DFT-r2SCAN predicts that the (100) surface of BaMg2O3 (Immm) (8.9 Å film) has a theoretical Eg of 2.9 eV.

DFT (LDA) predicts that a (1 0 0) slab of PbSbO2I (Cmcm) (11.5 Å film) has a theoretical Eg of 1.5 eV. In the lab, bulk PbSbO2I (alloy, I4/mmm) shows a band gap of 2.48 eV (UV/Vis diffuse reflectance).

DFT-PBEsol gives a (11-20) slab of tin carbide (R-3m) (3.5 Å film) a theoretical Eg of 0.0 eV.

DFT-HSE06 predicts that a (1 0 0) slab of ScBiO3 (Pnma) (5.8 Å film) has a theoretical Eg of 3.4 eV.

DD-RSH-CAM gives calcium indium sulfide (I422) a theoretical Eg of 3.4 eV. When CaIn2S4 (Fd-3m) is measured, the optical gap is 2.03 eV (powder, direct, hydrothermal microspheres, UV-Vis DRS Tauc plot).

rev-vdW-DF2 predicts that BaCuSe2 (P4/nmm) has a theoretical Eg of 0.0 eV.

DFT-r2SCAN predicts that rubidium hafnium chloride (R-3) has a theoretical Eg of 4.5 eV.

GAM gives a (1 1 0) slab of ZrAu2Ga (Fm-3m) (9.3 Å film) a theoretical Eg of 0.0 eV.

r²SCAN+SOC gives ordered Ta0.5Nb0.5C (P4/nmm) a theoretical Eg of 0.0 eV.

DFT-r2SCAN gives a (0 0 1) slab of Zr2Zn3 (Cmcm) (6.3 Å film) a theoretical Eg of 0.0 eV.

r²SCAN+rVV10 gives Ti4Nb2Ni9 (Cm) a theoretical Eg of 0.0 eV.

DFT-HSE06 predicts that a (100)-oriented slab of PdAuSn6Sb2 (about 12 Å thick (on the ordered crystal's own axes), with Bi for the outermost Sn) has a theoretical Eg of 0.0 eV.